## Cu₂ZnGeS₄ in P4̄2m, No. 111
HSE06 results
calculated least direct gap: 1.38 eV
observed: Cu2ZnGeS4 (Pmn21): smallest direct gap 2.38 eV (300 K, electrolyte electroreflectance)